DFT results

Q: What does GGA-PBEsol give for Sr3CuFe2O6 (space group P4/mmm)?
A: The magnetization M is 0.56 μB per atom.

Q: What does GW (G₀W₀@PBE) give for Ge2Si (space group #156)?
A: The computed direct band gap is 1.387 eV.

Task: estimate the CHGNet 0.3.0 (machine-learned potential) result for AlCsO2 (space group #227).
Answer: atomic volume 17.3 Å³/atom
In experiments on it, the volume is 16.60 Å³/atom (diffraction).

Q: What does rigid-ion Morse (force field) give for ordered Mg0.5Zn0.5GeO3 (space group #146)?
A: The shear modulus (VRH average) is 89.67 GPa, the modulus of elasticity (Hill average) is 232.3 GPa, the C11 is 383.4 GPa, the C12 is 147.9 GPa, the C13 is 88.78 GPa and the C33 is 309.0 GPa.

Task: estimate the LDA result for ordered K0.25Cs0.75Br0.25I0.25Cl0.5 (space group #123).
Answer: atomic volume 42.1 Å³/atom

Task: estimate the LDA result for VTiO4 (space group #119).
Answer: electronic DOS in a window of about ±0.2 eV centered on the Fermi energy 0.564 states/eV per atom, spin polarization near EF 86.07 % and maximum local spin moment 0.826 Bohr magnetons

Task: estimate the EAM (force field) result for Mo5W2 (space group #12) (under uniaxial strain of -0.5% in the [001] direction).
Answer: atomic volume 15.7 Å³/atom

Task: estimate the SevenNet-l3i5 (machine-learned potential) result for ZnSiPAs (space group #160) (-3% (0001) biaxial strain, out-of-plane dimension fixed).
Answer: E(ε) − E(0) 16.07 meV per atom and mean in-plane stress (negative in compression) -4.307 GPa

Task: estimate the LDA result for Fe3Pt2 (space group #139).
Answer: electronic DOS in a window of about ±0.2 eV centered on the Fermi energy 1.006 states/eV per atom, spin polarization near EF -9.59 % and maximum local spin moment 2.701 Bohr magnetons

Q: What does GGA-PBEsol give for FeHfSe (space group #216) (under uniaxial strain of +1.2% in the [111] direction)?
A: The density of states at the Fermi level is 0.101 states/eV per atom, the E(ε) − E(0) is 1.184 meV per atom and the uniaxial normal stress (compression negative) is 2.059 GPa.

Task: estimate the vdW-DF2 result for Mg3Zn5O8 (space group Amm2).
Answer: energy relative to the C2 ordering 2.530 meV per atom

Q: What does AM05 give for Fe (space group #139)?
A: The electronic DOS in a window of about ±0.4 eV centered on the Fermi energy is 1.390 states/eV per atom and the maximum local spin moment is 1.165 Bohr magnetons.
As measured, Fe (γ, Fm-3m) has an ordered moment of 0.7 μB (for Fe, neutron diffraction).

Task: estimate the MACE-MPA-0+D3(BJ) (machine-learned potential) result for Ti2AlCuO6 (space group #146).
Answer: C44 68.03 GPa

Task: estimate the PET-MAD-S 1.6 (machine-learned potential) result for Cd2SeTe (space group P3m1) (+1.5% biaxial strain in the (0001) plane).
Answer: E(ε) − E(0) 3.079 meV per atom and mean in-plane stress (negative in compression) 1.014 GPa

Q: What does PBE+D3(BJ) give for ordered MoS0.75SeTe0.25 (space group #8) (under uniaxial strain of +1.6% in the [010] direction)?
A: The harmonic mean of the directional hole effective masses is 0.924 m₀, the E(ε) − E(0) is 2.561 meV per atom and the uniaxial normal stress (compression negative) is 2.720 GPa.

Task: estimate the r2SCAN+rVV10 result for ordered W0.5Mo0.5Te2 (space group #187) (at a pressure of 6 GPa).
Answer: harmonic mean of the directional hole effective masses 1.181 m₀